[DFT-PBE] GeSi3O8 (space group C2), neutral O vacancy (site 3 of 4), 24-atom cell, from the pure elements (remark: doubtful: it includes the strain energy of another functional's geometry): formation enthalpy = 4.91 eV
[DFT-PBE] Li3AgCl3Br (space group I4mm): lattice constant a = 5.171 Å, lattice parameter c = 12.23 Å, calculated density = 3.199 g/cm3, mean nearest-neighbour (NN) spacing = 2.517 Å, closest atom–atom distance = 2.399 Å
[PET-OMAD-S (machine-learned potential)] Ga2Hf3Zr (space group Fmm2, orthorhombic): polycrystalline shear wave velocity = 2.258 km s⁻¹, θ_D from the mean sound velocity = 279.4 K
[DFT-PBEsol] In3Lu (space group Pm-3m, cubic): lattice constant a = 4.524 Å, calculated density = 9.314 g/cm3, mean nearest-neighbour (NN) spacing = 3.199 Å, closest atom–atom distance = 3.199 Å [expt.: a = 4.553 Å (diffraction)]
[DFT-PBE] Li2MgSi (space group P-43m), As substituting for Si, 1 in 8 (remark: doubtful: it includes the strain energy of another functional's geometry): ΔE_sub = -0.93 eV
[optB88-vdW] MoTe4W (space group Pm, monoclinic) (remark: doubtful: it includes the strain energy of another functional's geometry): E_form = -0.12 eV per atom
[DFT-PBEsol] SSc, film with its surfaces parallel to the (001) planes, ca. 8 Å thick, outermost scandium exchanged for tin: work function Φ = 3.65 eV
[SCAN] Al3BN4 (space group P-6m2, hexagonal) (remark: doubtful: it includes the strain energy of another functional's geometry): E_form = -0.81 eV per atom
[PET-OMat-S+D3(BJ) (machine-learned potential)] francisite (BiClCu3O8Se2), neutral Cu on the Se site, 30-atom supercell, elemental reference states: formation enthalpy = 2.62 eV
[PET-OMAD-S (machine-learned potential)] orthorhombic PW: cell volume per atom = 14.3 Å³/atom [expt.: volume = 14.39 Å³/atom (diffraction)]
[PBE+D3] Bi2Ca2OSr2(100) surface (space group Imm2, orthorhombic), thickness t = 9.6 Å (remark: doubtful: it includes the strain energy of another functional's geometry): surface energy σ = 0.94 J m-2
[DFT-r2SCAN] MoO3 (space group Cmcm): Voigt–Reuss–Hill shear modulus = 49.76 GPa, isotropic Young's modulus in the Voigt–Reuss–Hill (VRH) scheme = 128.6 GPa, isotropic Poisson ratio (VRH) = 0.292, longitudinal sound speed in the polycrystalline material = 6.362 km s⁻¹, polycrystalline shear wave velocity = 3.450 km s⁻¹, θ_D from the mean sound velocity = 472.2 K [expt.: MoO3 (Pnma): Debye temperature = 340 K (calorimetric, specific heat)]